Task: estimate the PBE result for Bi4Ti3O12 (C2/m) (at p = 8 GPa).
Answer: me* 0.61 m₀

Q: What does PET-OMat-S+D3(BJ) (machine-learned potential) give for MoSeTe (P-6m2)?
A: The B0 is 55 GPa.

Task: estimate the PBE+D3(BJ) result for Nb2Sn2S3Se5 (P3m1) (remark: doubtful).
Answer: DOS within ~0.4 eV of EF 0.523 states/eV per atom

Q: What does HSE06@PBE give for GeHf2O6 (C222) ((100) biaxial strain, ε = +0.5%)?
A: The calculated smallest valence-to-conduction band gap at the same k-point is 6.108 eV.

Task: estimate the PBE result for SnWO5 (I4mm) (at 12 GPa).
Answer: relative volume variation -11.07 %

Task: estimate the MACE-MPA-0 (machine-learned potential) result for MgSnN2 (R3m).
Answer: isotropic shear modulus μ (Hill approximation) 56.62 GPa, Young's modulus (Voigt–Reuss–Hill average) 148.2 GPa, C11 219.8 GPa, C12 91.66 GPa, C13 70.20 GPa and C33 258.3 GPa

Q: What does vdW-DF-cx give for α-Sr2VO4 ((110) biaxial strain, ε = -0.75%)?
A: The magnetization M is 0.12 μB/atom.

Task: estimate the PBE+D3 result for Sb2Se3 (Pnnm).
Answer: volume per atom 27.5 Å3/atom
Experiment gives Sb2Se3 (Pnma) a volume of 27.09 Å³/atom (diffraction).

Q: What does PBE+D3(BJ) give for ZrNbSe4 (P-3m1)?
A: The volume per atom is 22.3 Å3/atom.

Task: estimate the rSCAN result for W3O8 (Cmmm).
Answer: DOS within ~0.4 eV of EF 0.316 states/eV per atom

Q: What does r2SCAN give for K2GaBO4 (F-43m) (at p = 5 GPa)?
A: The lowest zone-centre optic mode frequency (negative when imaginary) is -234.2 cm⁻¹.

Q: What does GFN1-xTB (tight binding) give for GeSi2 (I-4m2)?
A: The volume per atom is 22.7 Å3/atom.

Q: What does SevenNet-0 (machine-learned potential) give for NaCl-type CeO ((111) biaxial strain, ε = -0.5%)?
A: The volume per atom is 15.4 Å3/atom.

Q: What does r²SCAN+rVV10 give for HfZrN (Cmmm) ((100) biaxial strain, ε = -0.8%) (remark: doubtful: it includes the strain energy of another functional's geometry)?
A: The strain energy per atom is 7.189 meV/atom.

Q: What does optB88-vdW give for YScIn2N4 (Pmm2)?
A: The volume per atom is 13.2 Å3/atom.

Task: estimate the GFN1-xTB (tight binding) result for Sn7Si (P3m1) (+1.5% biaxial strain in the (10-10) plane).
Answer: strain energy per atom 3.900 meV/atom and mean in-plane stress σ∥ (positive = tensile) 1.331 GPa

Task: estimate the PET-OMAD-S (machine-learned potential) result for GeSi2O6 (C2) ((010)-plane biaxial strain: +3.6%, cell clamped out of plane).
Answer: strain energy per atom 10.26 meV/atom and mean in-plane stress σ∥ (positive = tensile) 3.294 GPa

Q: What does PET-OMAD-S (machine-learned potential) give for zinc-blende ZnS?
A: The ΔE relative to P63mc is -1.04 meV/atom.

Task: estimate the PBE result for NiO (Fm-3m) (at p = 5 GPa) (remark: doubtful; without LO-TO splitting).
Answer: maximum zone-center phonon frequency (no LO-TO splitting) 358 cm⁻¹
Experimentally, NiO (Fm-3m) has a highest zone-centre phonon of 399 cm⁻¹ (at room temperature, by infrared reflectivity, on a single crystal).

Q: What does PET-OMAD-S (machine-learned potential) give for Zn2SeTe (P3m1)?
A: The isotropic shear modulus μ (Hill approximation) is 24.88 GPa, the Young's modulus (Voigt–Reuss–Hill average) is 64.82 GPa, the C11 is 90.15 GPa, the C12 is 40.84 GPa, the C13 is 31.12 GPa and the C33 is 106.9 GPa.

Task: estimate the PBEsol result for NbMnIrNi (Pmm2) (+0.5% [100] uniaxial strain).
Answer: DOS within ~0.4 eV of EF 0.954 states/eV per atom, largest atomic spin magnetic moment 2.697 μB, strain energy per atom 0.208 meV/atom and uniaxial stress (+ tensile, − compressive) 1.299 GPa

Task: estimate the PBEsol result for Pd2Mg3 (P-3m1) (at the lattice parameters of Pd2In3).
Answer: ρλ along the c-axis 10.10 10⁻¹⁶ Ω m²

Q: What does PBE give for Ti4Pt3NiSi8 (Pm) (-2% uniaxial strain along [001])?
A: The length of lattice vector a is 5.831 angstrom, the b is 3.655 angstrom, the c-axis lattice parameter is 11.48 angstrom, the density ρ is 7.211 g/cm³, the mean NN distance is 2.438 angstrom and the minimum first-shell distance around Pt is 2.416 angstrom.

Q: What does PBE+D3(BJ) give for Zn5SSe2Te2 (R3m) (+1.2% [11-20] uniaxial strain)?
A: The me* is 0.08 m₀.

Task: estimate the PBEsol result for GaInAsSb (P3m1).
Answer: B0 53 GPa

Task: estimate the SevenNet-l3i5 (machine-learned potential) result for SrCd2Sb2 (P-3m1).
Answer: lowest zone-centre optic mode frequency (negative when imaginary) 38.10 cm⁻¹

Q: What does PBEsol give for hcp Pd (P6_3/mmc)?
A: The B0 is 203 GPa.
Experiment gives Pd (Fm-3m) a bulk modulus of 195.4 GPa (0 K, low-temperature limit).

Q: What does PBEsol give for Mg5ZnS6 (C2/m)?
A: The density ρ is 3.067 g/cm³, the mean NN distance is 2.563 angstrom, the length of lattice vector a is 18.92 angstrom, the b is 3.644 angstrom, the c-axis lattice parameter is 6.314 angstrom and the interaxial angle β in the conventional cell is 109.4 °.

Q: What does r2SCAN give for a sheet of NbS2?
A: The workfunction is 5.41 eV.

Task: estimate the SevenNet-l3i5 (machine-learned potential) result for SnSiO3 (P2/c).
Answer: volume per atom 14.0 Å3/atom

Q: What does PBEsol give for InGa4Sb5 (R3m)?
A: The length of lattice vector a is 4.383 angstrom, the c-axis lattice parameter is 53.67 angstrom, the density ρ is 5.593 g/cm³, the mean NN distance is 2.660 angstrom, the minimum first-shell distance around Ga is 2.641 angstrom and the longest Ga bond length in the first coordination shell is 2.670 angstrom.

Task: estimate the MACE-MPA-0 (machine-learned potential) result for NiAl (R-3m).
Answer: volume per atom 12.5 Å3/atom
As measured, NiAl (Pm-3m) has a volume of 11.96 Å³/atom (diffraction).